Benchmark for C10H8Br2N2Pb (C2/c)

### Volume
| source | value | notes |
|---|---|---|
| r2SCAN+rVV10 | 13.23 Å³/atom | calculated |
| experiment | 13.90 Å³/atom | 293 K, diffraction |